First-principles data

crystal	space group	theory	remark	enthalpy of formation [eV per atom]	experiment
Rb2CdFeF6	P4/mmm	PBE+U	-	-2.75	-
RuMo$_2$Si$_6$	P-3m1, trigonal	LDA	doubtful: it includes the strain energy of another functional's geometry	-0.16	-
FeGa$_3$	P4$_2$/mnm, tetragonal	PBEsol	-	-0.29	formation enthalpy = -99.2 kJ/mol (powder, 298 K, direct synthesis calorimetry)
LuDyNi$_{12}$P$_7$	P-6, hexagonal	PBE	-	-0.78	-
CuGaS$_2$	P3m1, trigonal	SevenNet-l3i5 (machine-learned potential)	-	-0.50	-
Pb$_2$TiSnO$_6$	P4/mmm, tetragonal	PBE	doubtful: it includes the strain energy of another functional's geometry	-1.78	-
InAl$_3$PAs$_3$	Pm, monoclinic	PET-OMAD-S (machine-learned potential)	-	-0.38	-
YSc$_3$AlInAs$_6$	Pmm2, orthorhombic	PBE	doubtful: it includes the strain energy of another functional's geometry	-0.88	-
Hf$_2$NP	R-3m, rhombohedral	PBE	-	-1.34	-
rutile (TiO$_2$)	-	r2SCAN	doubtful: it includes the strain energy of another functional's geometry	-3.31	formation enthalpy = -945 kJ/mol (rutile, 298.15 K)
Pb$_2$ZrTiO$_6$	Cm, monoclinic	PBEsol	-	-2.45	-
Pt$_3$Ni$_3$Sb$_2$	P-4m2, tetragonal	PBEsol	-	-0.17	-
ZrSnH2	Pmm2	PBE	-	0.02	-
TiPdGe	P-62m	PET-OMAD-S (machine-learned potential)	-	-0.76	-
β-GaAlO$_3$	-	r2SCAN	doubtful: it includes the strain energy of another functional's geometry	-2.66	-
GeO$_2$	I4/m, tetragonal	MACE-MPA-0 (machine-learned potential)	doubtful: it includes the strain energy of another functional's geometry	-1.75	GeO2 (phase not stated): formation enthalpy = -1.86 eV/atom (298 K)
RuCoNi$_2$Si$_8$	Cm, monoclinic	PET-OMat-S (machine-learned potential)	-	-0.38	-
Ca$_3$BAsO$_3$	P6$_3$/mmc, hexagonal	PBE	-	-2.39	-
rock-salt ZnS	-	PBEsol	-	-0.55	ZnS (sphalerite, F-43m): formation enthalpy = -202.9 kJ/mol, or -1.051 eV/atom (298 K)
cubic perovskite SrHfO$_3$	-	r2SCAN	doubtful	-3.72	SrHfO3 (monoclinic): formation enthalpy = -1783.6 kJ/mol (298 K)
CrPC	R-3m, rhombohedral	rev-vdW-DF2	-	0.44	-
Al$_4$As$_3$Sb	Cm, monoclinic	SevenNet-0+D3(BJ) (machine-learned potential)	-	-0.34	-
ScAlBN3	P3m1	PBE	doubtful: it includes the strain energy of another functional's geometry	-1.11	-
Zr$_2$TiNbN$_4$	Pmmm, orthorhombic	MACE-MPA-0 (machine-learned potential)	-	-1.53	-